DFT results

ordered MoAs0.5P0.5 in Pmn2_1, #31 was studied in AM05, where its near-Fermi-level density of states (DOS, window half-width ≈ 0.2 eV) equals 0.527 states/eV per atom.

ordered Ga2GeTe0.5Se0.5 in I-4, #82 was studied in HSE06 hybrid DFT, where its volume equals 25.4 Å³/atom.

Within SG4, ordered Zn0.25Cd0.75SbP in P1, #1 is found to have a volume of 24.3 Å³/atom.

Cu2MgSiTe4 in I-42m, #121 was studied in PET-OMat-S (machine-learned potential), where its VRH shear modulus G equals 19.56 GPa, its Young's modulus E in the Hill approximation equals 51.66 GPa, its elastic stiffness constant C11 equals 65.62 GPa, its elastic stiffness constant C12 equals 40.40 GPa, its elastic stiffness constant C13 equals 40.18 GPa and its elastic stiffness constant C33 equals 60.09 GPa.

LiCdAlS3 in Cm was studied in GGA-PBEsol, where its VRH shear modulus G equals 19.26 GPa, its Young's modulus E in the Hill approximation equals 51.14 GPa, its Voigt-Reuss-Hill Poisson ratio ν_VRH equals 0.328, its longitudinal sound speed in the polycrystalline material equals 4.856 km/s and its v_t (polycrystal) equals 2.459 km/s.

Within HSE06 hybrid DFT, Ca2Zn2Al in Immm, #71 is found to have a near-Fermi-level density of states (DOS, window half-width ≈ 0.2 eV) of 0.403 states/eV per atom, a VRH shear modulus G of 33.04 GPa, a Young's modulus E in the Hill approximation of 79.02 GPa, a Voigt-Reuss-Hill Poisson ratio ν_VRH of 0.196, a longitudinal sound speed in the polycrystalline material of 5.114 km/s and a v_t (polycrystal) of 3.145 km/s.

YBS3 in C2/m, #12 (+0.75% biaxial strain in the (001) plane) was studied in PET-OMAD-S (machine-learned potential) (remark: without LO-TO splitting), where its highest-frequency Γ mode without LO–TO splitting equals 684 cm-1.

Hf2SSe3 in P-1 was studied in rVV10, where its lowest q = 0 optical phonon frequency ν_opt (minus sign if imaginary) equals 46.64 cm-1.

Within HSE06 hybrid DFT, HfSnO4 in P2_1/c, #14 is found to have a calculated E_g of 4.38 eV.

InGa2P2Sb in Imm2, #44 (-0.75% uniaxial strain along [010]) was studied in MS2, where its calculated E_g equals 0.45 eV.

Within GGA-PBEsol, Y2MoNbSi2 in P-4m2, #115 (remark: doubtful: two programs disagree under PBEsol) is found to have a near-Fermi-level density of states (DOS, window half-width ≈ 0.2 eV) of 0.735 states/eV per atom.

Within M06-SX, AlBN2 in R3m, #160 is found to have a calculated E_g of 4.47 eV.

Within r2SCAN meta-GGA, In4BSb5 in Imm2, #44 (+0.5% biaxial strain in the (001) plane) is found to have a maximum first-shell bond length around indium of 2.850 Å and a lattice strain Δd/d_0 of the (001) planes of -0.490 %.

CsSrP in P4/nmm, #129 was studied in HSE06 hybrid DFT, where its calculated E_g equals 1.83 eV.

barium trisulfide (BaS3) in Aea2, #41 was studied in vdW-DF3-opt2, where its volume equals 27.7 Å³/atom. Experiment gives BaS3 (P21212) a volume of 24.16 Å³/atom (diffraction).

Sr2GaBiO6 in C2/m, #12 (on the lattice of Sr2AuBiO6) was studied in r2SCAN meta-GGA (remark: without LO-TO splitting), where its highest-frequency Γ mode without LO–TO splitting equals 673 cm-1.